{"compound": "Te-I", "method": "PBEsol", "lattice constant a [Å]": 4.314, "lattice constant c [Å]": 5.962, "density [g/cm³]": 6.615, "mean distance to the nearest neighbour [Å]": 2.911, "lab value": "a = 4.457, c = 5.927 Å (hexagonal), density = 6.24 g/cm³ (hexagonal-rhombohedral, metallic)"}
{"compound": "SrMnPb2", "space_group": "No. 129", "method": "SCAN", "calculated band gap [eV]": 0.0}
{"compound": "Mo", "space_group": "Im-3m", "method": "r²SCAN+rVV10", "volume [Å³ per atom]": 16, "lab value": "volume = 15.58 Å³/atom (diffraction)"}
{"compound": "MnFeCr4S8", "space_group": "No. 216", "system": "uniaxial strain ∥ [110]: -3%, transverse dimensions constant", "method": "PBEsol", "remark": "not the ground state; doubtful: the average over energy may be far from the value at the Fermi level itself, and can even change the other way", "density of states within about 0.4 eV of the Fermi level [states/eV per atom]": 0.585, "spin polarisation near the Fermi level [%]": -20.22}
{"compound": "PbSe", "space_group": "No. 194", "method": "LDA", "lowest optical phonon at the zone centre (negative if imaginary) [cm⁻¹]": 36.14}
{"compound": "TaNbO5", "space_group": "No. 8", "system": "under biaxial strain of -2.25% in the (001) plane, other dimensions fixed", "method": "r2SCAN", "electron effective mass [electron masses]": 0.84}
{"compound": "hexagonal CdSe", "method": "SevenNet-l3i5 (machine-learned potential)", "shear modulus (Hill average) [GPa]": 13.20, "Young's modulus (Hill average) [GPa]": 36.06, "elastic constant C11 [GPa]": 62.81, "elastic constant C12 [GPa]": 38.52, "elastic constant C13 [GPa]": 31.81, "elastic constant C33 [GPa]": 72.72, "lab value": "shear modulus = 15 GPa (polycrystal, 298 K), Young's modulus = 42.17 GPa (polycrystal, 295 K, from pulse-echo speeds of sound), C11 = 74.1 GPa (hexagonal, single crystal, constant electric field), C12 = 45.2 GPa (hexagonal, point group 6mm, single crystal), C13 = 39.3 GPa (at room temperature, on a single crystal), C33 = 84.5 GPa (wurtzite)"}
{"compound": "Hf5CN4", "space_group": "No. 166", "method": "r2SCAN", "density of states within about 0.2 eV of the Fermi level [states/eV per atom]": 0.294}
{"compound": "AuCu6", "space_group": "R-3m", "method": "GFN1-xTB (tight binding)", "bulk modulus [GPa]": 79}
{"compound": "Ge13Si", "space_group": "No. 160", "system": "under biaxial strain of -3% in the (10-10) plane", "method": "PBEsol0", "calculated band gap [eV]": 1.1}
{"compound": "YScAl2N4", "space_group": "No. 65", "system": "P = 12 GPa", "method": "PBE", "longest distance from Al to its first shell of neighbours [Å]": 2.196, "change in volume [%]": -5.411}
{"compound": "ordered ZnSe0.5Te0.5", "space_group": "No. 6", "system": "under biaxial strain of -2.25% in the (001) plane", "method": "HSE06@PBE", "calculated band gap [eV]": 1.9, "lab value": "unstrained ZnSe0.5Te0.5 (alloy, F-43m): band gap = 2.12 eV"}
{"compound": "cubic BaFeO3", "space_group": "Pm-3m", "system": "no spin", "method": "PBEsol", "remark": "doubtful", "density of states within about 0.4 eV of the Fermi level [states/eV per atom]": 1.222}
{"compound": "B2NP", "space_group": "No. 156", "method": "GFN1-xTB (tight binding)", "electron effective mass [electron masses]": 0.74}
{"compound": "ordered Na0.5Li0.5S", "space_group": "No. 194", "method": "LDA", "hole mass (harmonic mean over directions) [m_e]": 0.754}
{"compound": "La2ReO5", "space_group": "No. 87", "system": "under uniaxial strain of -0.5% in the [110] direction", "method": "PBEsol", "lattice constant c [Å]": 5.970, "density [g/cm³]": 7.678, "mean distance to the nearest neighbour [Å]": 2.102, "shortest distance from O to its first shell of neighbours [Å]": 1.929, "longest distance from O to its first shell of neighbours [Å]": 2.393, "mean transverse strain [%]": 0.171}
{"compound": "SnO", "space_group": "No. 31", "system": "under biaxial strain of +1% in the (010) plane, other dimensions fixed", "method": "PBE+D3(BJ)", "mean distance to the nearest neighbour [Å]": 2.150, "shortest distance from O to its first shell of neighbours [Å]": 2.150, "longest distance from O to its first shell of neighbours [Å]": 2.172}
{"compound": "Cr3Si-type Nb3Al", "method": "PBEsol", "formation energy [eV per atom]": -0.2, "lab value": "formation enthalpy = -77 kJ/mol (powder, 298 K, Knudsen effusion vapour pressure)"}
{"compound": "MoTiSe4", "space_group": "No. 187", "method": "LDA", "density of states within about 0.2 eV of the Fermi level [states/eV per atom]": 0.241}
{"compound": "Fe9Pt2Ge", "space_group": "No. 65", "method": "PET-OMat-S (machine-learned potential)", "remark": "without LO-TO splitting", "highest zone-center phonon [cm⁻¹]": 270}
{"compound": "Mo3ReS8", "space_group": "No. 44", "system": "under biaxial strain of +1% in the (001) plane", "method": "PBE+D3(BJ)", "density of states within about 0.4 eV of the Fermi level [states/eV per atom]": 0.250, "energy relative to the unstrained cell [meV/atom]": 1.212, "mean in-plane stress, positive in tension [GPa]": 1.280}
{"compound": "CdF2", "system": "freestanding sheet, uniaxial strain of +3.2% parallel to the shortest primitive vector", "method": "RPBE", "electron affinity [eV]": 4.6}
{"compound": "h-BN", "system": "uniaxial strain ∥ [0001]: +3%, transverse dimensions constant", "method": "optB88-vdW", "energy relative to the unstrained cell [meV/atom]": 1.163, "uniaxial stress, positive in tension [GPa]": 1.228}
{"compound": "K6O2BrI", "space_group": "No. 123", "method": "PBE", "volume [Å³ per atom]": 30}
{"compound": "SrAlSiH", "space_group": "P3m1", "method": "GW (G0W0@PBE)", "calculated smallest direct gap [eV]": 1.749}
{"compound": "ordered W0.5Mo0.5O3", "space_group": "No. 25", "method": "MS2", "remark": "doubtful", "electron effective mass [electron masses]": 0.24}
{"compound": "Zr2InS3", "space_group": "No. 164", "method": "PBEsol", "density of states within about 0.2 eV of the Fermi level [states/eV per atom]": 0.494}
{"compound": "monoclinic Cu2GeS3", "method": "PET-OMat-S+D3(BJ) (machine-learned potential)", "volume [Å³ per atom]": 18}
{"compound": "PtPdSe2S2", "space_group": "P21", "system": "+3% uniaxial strain along [100]", "method": "rev-vdW-DF2", "mean transverse strain [%]": -1.403}
{"compound": "AlN", "space_group": "No. 187", "system": "P = 3 GPa", "method": "PET-MAD-S 1.6 (machine-learned potential)", "volume [Å³ per atom]": 9, "lab value": "AlN (P63mc) at ambient pressure: volume = 10.43 Å³/atom (diffraction)"}
{"compound": "CsCl-type ZrRh", "method": "r2SCAN", "volume [Å³ per atom]": 18, "lab value": "volume = 17.89 Å³/atom (diffraction)"}
{"compound": "ordered Ge2.5Si0.5N4", "space_group": "No. 82", "method": "LDA", "lowest optical phonon at the zone centre (negative if imaginary) [cm⁻¹]": 156.9, "mean electronic relative permittivity": 5.403, "long-wavelength refractive index (mean over directions)": 2.324, "birefringence (extraordinary less ordinary index)": -0.003}